Calculated properties

At the r²SCAN level, HfNi15Sn4 in P4/mmm shows a density of 10.15 g/cm³, an energy above competing phases of 6 meV/atom, a cohesive energy of 4.66 eV/atom and a states at Fermi level of 0.44 per eV per atom.
According to HSE, In₁₀Sn₂O₁₉ in Cmc2₁, no. 36 has a volume of 15.6 Å³/atom.
According to derived from HSE06, and from the study of doping limits (r2SCAN+rVV10, against HSE06's band edges), MgHg4Te5 in I-4 has a span between the two doping limits of 0.99 eV.
At the r2SCAN (on a learned potential's structures, which DFT didn't relax again where its forces were small, with any size correction from that potential's own relaxations) level, K₂Si₄O₉ in P-1, no. 2 shows a migration barrier for interstitial Cu along the easiest path of 0.841 eV.
At the r2SCAN+rVV10 level, the (112) PbSe₂ surface in I4/mcm, no. 140 shows a surface energy of 0.39 J/m2.
At the r²SCAN level, Cu₂ZrTe₃ in C2/m, no. 12 shows a density of 6.54 g/cm³ and a cohesive energy of 3.99 eV/atom.
At the r²SCAN level, NaLiS in P4/nmm, no. 129 shows an energy of formation of -1.40 eV/atom.
According to r²SCAN, Ta₁₁MoSi₂₄ in C2, no. 5 has a volume of 14.3 Å³/atom.
At the r²SCAN level, InSiSe3 in R-3 shows an energy of formation of -0.62 eV/atom.
According to r2SCAN+rVV10, ScZr₄Te₄ in I4/m, no. 87 has a net moment of 0.14 μB/atom.
According to r²SCAN, the (100) surface plane of Mg₂O(SO₄) in C2/m, no. 12 has a surface energy of 0.53 J/m2.
According to r²SCAN, CaAl₂O₄ in P2₁, no. 4 has a volume of 12.7 Å³/atom. Measurements on CaAl2O4 (P21/c) find a volume of 12.73 Å³/atom (diffraction).
According to r2SCAN+rVV10, the (114) AgIn₃As₂Te₂ surface in P-4m2, no. 115 has a semilocal ionisation energy of 4.89 eV and a semilocal electron affinity of 4.72 eV.
According to the study of a defect (r2SCAN, against HSE06's band edges), Mnᵢ in InAlO₃ in P6₃/mmc, no. 194 has a defect's formation energy in mid-gap, under the growth that favours it of 2.86 eV and an interstitial's formation energy in mid-gap, from its element of 1.93 eV.
According to r2SCAN+rVV10, spinel CoCr2O4 in Fd-3m has a density of 5.29 g/cm³, an energy above competing phases of -34 meV/atom and a cohesive energy of 5.58 eV/atom. When CoCr2O4 (Fd-3m) is measured, the density is 5.2 g/cm³ (spinel, X-ray density).
According to r2SCAN+rVV10, Cu₃InTe₄ in P-4m2, no. 115 has a bulk modulus of 58 GPa.